HSE06 hybrid DFT predicts that ZnBaSi (space group P6_3/mmc, hexagonal) (remark: without LO-TO splitting) has a highest-frequency Γ mode without LO–TO splitting of 260 cm⁻¹.

HSE06 hybrid DFT gives Cd3ZnSe3Te (space group Cm) (+1.5% uniaxial strain along [100]) (remark: without LO-TO splitting) a highest-frequency Γ mode without LO–TO splitting of 187 cm⁻¹.

DFT (PBEsol) predicts that Al2Ga3BAs6 (space group P3m1, trigonal) (biaxial ε_∥ = +1.6%, (0001) plane) (remark: without LO-TO splitting) has a highest-frequency Γ mode without LO–TO splitting of 615 cm⁻¹.

MACE-MPA-0+D3(BJ) (machine-learned potential) gives rhombohedral Sb2Te3 (space group R-3m) (+1.2% shear strain between [1-100] and [11-20]) (remark: without LO-TO splitting) a highest-frequency Γ mode without LO–TO splitting of 174 cm⁻¹. In experiments on unstrained Sb2Te3 (rhombohedral, R-3m), the highest zone-centre phonon is 165 cm⁻¹ (Raman spectroscopy).